DFT results

rock-salt scandium phosphide (Fm-3m); PET-OMAD-S (machine-learned potential); mean atomic volume 18 Å^3/atom; vs measured: volume = 18.74 Å³/atom (diffraction)
Sb4O2S2TeSe (P-1), P-1 order with 67% unlike pairs; r2SCAN-L (remark: doubtful: it includes the strain energy of another functional's geometry); energy per atom referenced to the Cm atomic arrangement 1.796 meV per atom
MgGeZnSe3 (P3m1), at 1.5 GPa; SevenNet-0 (machine-learned potential); mean atomic volume 21 Å^3/atom
Au3CuIn2 (P3m1); DFT (r2SCAN); mean density of states in a window of roughly ±0.2 eV centred on E_F 0.313 states/eV per atom
ZrCuAl (Imma), on the lattice of TiCuAl; hybrid DFT (HSE06); mean density of states in a window of roughly ±0.2 eV centred on E_F 0.357 states/eV per atom; spin polarization around the Fermi energy -2.90 %; largest on-site spin moment 0.702 Bohr magnetons
LaIn2 (P6/mmm); hybrid DFT (HSE06); calculated energy band gap 0.0 eV
HfZrPtS6 (Cm); hybrid DFT (HSE06) (remark: doubtful: it includes the strain energy of another functional's geometry); formation energy per atom -1.2 eV atom⁻¹
RuInO4 (P21/c); DFT (r2SCAN); cell parameter a 5.685 Å; length of lattice vector b 4.757 Å; length of lattice vector c 5.602 Å; calculated density 6.552 g cm⁻³; average nearest-neighbor distance 1.964 Å; interaxial angle β in the conventional cell 110.6 deg
Fe3PtNi4 (Pmmm); DFT (PBEsol); mean density of states in a window of roughly ±0.2 eV centred on E_F 0.875 states/eV per atom; spin polarization around the Fermi energy -57.67 %; largest on-site spin moment 2.832 Bohr magnetons
YLuAl2O6 (P-3m1); MACE-MPA-0 (machine-learned potential); mean atomic volume 12 Å^3/atom
Np3Te4 (I-43d); DFT (PBEsol) (remark: doubtful); formation energy per atom -0.5 eV atom⁻¹
CsCd4Bi3 (P4/mmm); DFT (r2SCAN) (remark: doubtful: two programs disagree under PBEsol); length of lattice vector c 11.65 Å
Y3ScO6 (R3), -0.8% uniaxial strain along [0001]; r2SCAN+D3(BJ)-ATM (remark: doubtful); harmonic mean of the directional hole effective masses 2.550 m0
Ni2MnTaO6 (R3); r2SCAN+rVV10; magnetic moment 0.4 μB per atom
Y2Pt (Pnma), -2% biaxial strain in the (100) plane; DFT (r2SCAN); mean atomic volume 25 Å^3/atom
PtCu3Al (Imm2); DFT (PBEsol); cell parameter a 2.749 Å; length of lattice vector b 3.415 Å; length of lattice vector c 13.43 Å; calculated density 10.87 g cm⁻³; average nearest-neighbor distance 2.518 Å
Al3VO7 (R3m); G0W0+BSE; E_b (lowest direct exciton) 1.987 eV; lowest bright exciton energy 4.740 eV; n_BSE(589 nm) 1.836
MgAgAlSe3 (Cm), -2% uniaxial strain along [010]; GW (G0W0@HSE06); calculated energy band gap 2.4 eV
Ni2SnSb (P-6m2); AM05; mean atomic volume 17 Å^3/atom
C6H12N2S4 (P-1); PBEsol+D3(BJ) (remark: doubtful); harmonic mean of the directional hole effective masses 1.524 m0
Na2MnSiSe4 (P-4), +1% biaxial strain in the (100) plane; hybrid DFT (HSE06); magnetic moment 0.0 μB per atom
CoPtNi2Al4 (P4mm); SevenNet-0 (machine-learned potential); K_0 169 GPa
Pt3FePdNi3 (P4mm); DFT (PBEsol); formation energy per atom -0.1 eV atom⁻¹
LuInSe2 (R3m); MGGAC; calculated E_g^dir 2.187 eV